When HfTiO₄ (#8) is calculated with PW91, the computed minimum direct energy gap is 3.200 eV.
We ran PBE on VNbO4 (I-4m2) (+1% biaxial strain in the (001) plane, other dimensions held) and found that its computed Eg is 0.0 eV.
In the lab, Te (P3121) shows a volume of 34.00 Å³/atom (diffraction). We ran MS2 on trigonal Te (#152) and found that its volume per atom is 32 Å^3/atom.
We ran PET-MAD-S 1.6 (machine-learned potential) on GaAlN₂ (#156) and found that its heat of formation is -1.2 eV per atom.
When SnZn₄O₅ (#160) is calculated with PBE, the heat of formation is -1.3 eV per atom.
When Sc2Cr3Co9As7 (P-6) is calculated with PBE, the magnetic moment is 0.2 μB per atom.
We ran optB88-vdW on cubic K₃Sb (#225) (remark: without LO-TO splitting) and found that its highest Γ-point phonon frequency is 119 cm^-1.
When Fe₃TlTe₃ (#176) (+2% uniaxial strain along [0001], other dimensions held) is calculated with PBEsol, the average nearest-neighbor distance ⟨dNN⟩ is 2.665 Å, the shortest Tl–neighbor distance in the first coordination shell is 3.410 Å and the first-shell Tl bond distance (max.) is 3.491 Å.
When a free-standing 2D crystal of GeSb₂SeTe₃ is calculated with LDA (remark: doubtful), the EA is 5.0 eV.
We ran LDA on wurtzite-derived ZnSiN₂ (-1% uniaxial strain along [001]) and found that its harmonic mean of the directional hole effective masses is 1.143 m0, its strain-induced change in total energy is 1.445 meV per atom and its uniaxial stress (+ tensile, − compressive) is -4.165 GPa.
When RhCo (#187) (+1.5% biaxial strain in the (11-20) plane) is calculated with r2SCAN, the magnetic moment is 1.4 μB per atom.
We ran SevenNet-l3i5 (machine-learned potential) on ScNbSiGe (#26) and found that its wavenumber of the lowest-lying optical phonon at the Brillouin zone centre (negative if imaginary) is 113.3 cm^-1.
When ZrSi₃O₈ (#160) (at 1.5 GPa) is calculated with PET-OMat-S (machine-learned potential), the volume per atom is 20 Å^3/atom.
We ran PBE on ZrTiH2 (Pm) (+1.5% biaxial strain in the (001) plane) and found that its first-shell Zr bond distance (max.) is 2.048 Å and its strain perpendicular to the (001) plane is -1.176 %.
When a sheet of SnCdSe2 (+0.75% uniaxial strain along a shortest lattice vector) is calculated with r2SCAN+D3(BJ) (remark: doubtful), the EA is 4.0 eV.
When Sr2TiSnO6 (Fm-3m) is calculated with PBEsol, the wavenumber of the lowest-lying optical phonon at the Brillouin zone centre (negative if imaginary) is -138.1 cm^-1.